DFT results

Rb<sub>2</sub>LuHfO<sub>3</sub>N in Pnma, No. 62 by r2SCAN+rVV10 => magnetization M 0.00 μB/atom
LaNbO<sub>4</sub> in P2<sub>1</sub>/c, No. 14, (110) surface by r2SCAN+rVV10 => specific surface energy 0.86 J/m^2
RbTi3N4 in R-3m by r²SCAN => density ρ 5.12 g/cm^3, energy above the convex hull of competing phases 47 meV atom⁻¹, cohesive energy 5.71 eV per atom, total density of states (TDOS) at E<sub>F</sub> 0.32 per eV per atom
Pb<sub>2</sub>BiTe<sub>4</sub> in R-3m, No. 166 by r2SCAN+rVV10 => density ρ 7.77 g/cm^3, energy above the convex hull of competing phases 77 meV atom⁻¹, cohesive energy 2.98 eV per atom, total density of states (TDOS) at E<sub>F</sub> 0.50 per eV per atom
Li<sub>2</sub>InBS<sub>3</sub> in Pnma, No. 62 by r2SCAN+rVV10 => enthalpy of formation -0.87 eV per atom
CsNbTe<sub>2</sub> in P6<sub>3</sub>/mmc, No. 194, (10-12) surface by r²SCAN => vacuum work function 2.58 eV
TiTa3Re4 in R-3m, (10-10) surface by r²SCAN => vacuum work function 4.13 eV
Rh<sub>4</sub>AuSb<sub>12</sub> in Im-3, No. 204, (301) surface by r²SCAN => specific surface energy 0.74 J/m^2
corundum-type Cr<sub>2</sub>O<sub>3</sub>, ion: Cu, by: interstitial, directions: 1 by HSE06 (on a learned potential's structures, which DFT didn't relax again where its forces were small, with any size correction from that potential's own relaxations, and in HSE06's lattice) => HSE06 migration barrier of interstitial Cu along the lowest-energy path 2.97 eV
Ba<sub>2</sub>As in P-3m1, No. 164, (0001) surface by r2SCAN+rVV10 => vacuum work function 2.83 eV
wurtzite-derived MgGeN<sub>2</sub> by HSE => calculated minimum direct band gap 4.14 eV, calculated SOC-corrected band gap 4.14 eV [expt.: MgGeN2 (Pna21): band gap = 4.28 eV (film, optical transmittance)]
Ti<sub>4</sub>Al<sub>2</sub>Po in P4/nmm, No. 129 by r²SCAN => magnetization M 0.00 μB/atom